First-principles data

Within HSE06 hybrid DFT, a substitutional Se impurity at the vanadium site (Se_V) in CaV2O5 (space group Pmmn, No. 59) (1 out of 8) (remark: doubtful) is found to have a calculated maximum gap around the Fermi energy of 2.666 eV. A (11-20)-oriented surface of Ta4C2N (space group R-3m, No. 166) (d_slab = 6.2 Å) was studied in DFT-LDA, where its DOS within ~0.2 eV of EF equals 0.677 states/eV per atom. A (100)-oriented surface of HfCoSi (space group P4/nmm, No. 129) (d_slab = 7.4 Å) was studied in r2SCAN+rVV10, where its calculated bandgap equals 0.00 eV. Within DFT-LDA, a (010)-oriented surface of Cd3Se2Te (space group Imm2, No. 44) (d_slab = 19.8 Å) is found to have an ionization energy of 5.57 eV. W4Ni9 (space group R-3m, No. 166) was studied in GAM, where its DOS within ~0.4 eV of EF equals 1.190 states/eV per atom. Within vdW-DF2, a (11-20)-oriented surface of SrAl2H2 (space group P-3m1, No. 164) (d_slab = 6.8 Å) is found to have a DOS within ~0.2 eV of EF of 0.502 states/eV per atom. Within MACE-MPA-0 (machine-learned potential), a (001)-oriented surface of Sc2IrO6 (space group P42/mnm, No. 136) (d_slab = 14.0 Å) is found to have a surface energy γ of 1.36 J m⁻². Within DFT (PBEsol), RbC (space group Pnma) is found to have a calculated lowest direct bandgap of 3.523 eV. Within AM05, Sr3Mg2 (space group P4/mmm) (remark: without LO-TO splitting) is found to have a highest-frequency Γ mode without LO–TO splitting of 174 cm⁻¹. A (101) film of Hf3Si2 (approximately 8 Å thick) was studied in HSE06 hybrid DFT, where its calculated bandgap equals 0.00 eV. Within r2SCAN+D3(BJ), Pb substituting for In in InGa5S6 (space group P3m1) (1 in 4) (remark: doubtful: the moment doesn't fit the electron count, so bands are partly filled on this k-mesh) is found to have a calculated maximum gap around the Fermi energy of 0.404 eV and a calculated energy gap between occupied and unoccupied states of 0.000 eV. Within r2SCAN meta-GGA, Cd4HgZn3Se8 (space group P3m1) is found to have a lattice parameter a of 4.201 angstrom and a lattice parameter c of 27.84 angstrom. Within HSE06 hybrid DFT, the (100) surface of Al3P2Sb (space group Imm2) (12.1 Å film) is found to have a calculated lowest direct bandgap of 1.679 eV. The (11-20) surface of C40 VSi2 (space group P6422) (5.3 Å film) was studied in PET-OMat-S (machine-learned potential), where its surface energy γ equals 2.12 J m⁻². Au substituting for Cu in Rb2NaCuF6 (space group Fm-3m) (1 in 4) was studied in DFT (PBEsol), where its total spin moment per cell equals 4 μB and its maximum local spin moment equals 1.093 μB. Within HSE06 hybrid DFT, GeC (space group P-6m2) is found to have a calculated maximum gap around the Fermi energy of 1.232 eV and a calculated energy gap between occupied and unoccupied states of 1.232 eV. Within r2SCAN meta-GGA, a (101)-oriented surface of Ta2Nb2Ru (space group I4/mmm, No. 139) (d_slab = 9.4 Å) is found to have a DOS within ~0.2 eV of EF of 0.666 states/eV per atom. A neutral vacant Po site (VPo) in FrYPo2 (space group P63/mmc, No. 194) (32-atom supercell, referenced to the pure elements) was studied in r2SCAN meta-GGA, where its defect formation energy equals 3.99 eV. Within DFT (PBEsol), a (010)-oriented surface of IrPdSi2 (space group P21/m, No. 11) (d_slab = 7.0 Å) is found to have a mean distance to the closest neighbouring atom of 2.347 angstrom, a slab thickness d between the centres of the outermost atoms of 5.160 angstrom and a shortest interatomic distance of 2.300 angstrom. The (001) surface of Ir8Al (space group I4/mmm) (5.8 Å film) was studied in r2SCAN meta-GGA, where its WF equals 5.35 eV. Within DFT (PBEsol), CsRbCd2OSe2 (space group P-1) is found to have a directional harmonic mean hole mass ⟨1/mh*⟩⁻¹ of 0.580 m₀ and a mixing enthalpy with respect to C2/m Cs2Cd2OSe2 and C2/m Rb2Cd2OSe2 of 1.946 meV/atom. In experiments on FeTa2O6 (P42/mnm), the volume is 11.58 Å³/atom (diffraction). Within HSE06 hybrid DFT, iron(II) tantalate (space group C2/m, No. 12) is found to have an average volume per atom of 12.5 Å³ per atom. Pb substituting for Si in PtGaSi (space group F-43m) (1 in 8) was studied in HSE06 hybrid DFT, where its substitution energy equals 1.15 eV. Within HSE06 hybrid DFT, a (0001)-oriented surface of Fe3As (space group P63/mmc, No. 194) (d_slab = 10.5 Å) is found to have a calculated bandgap of 0.00 eV.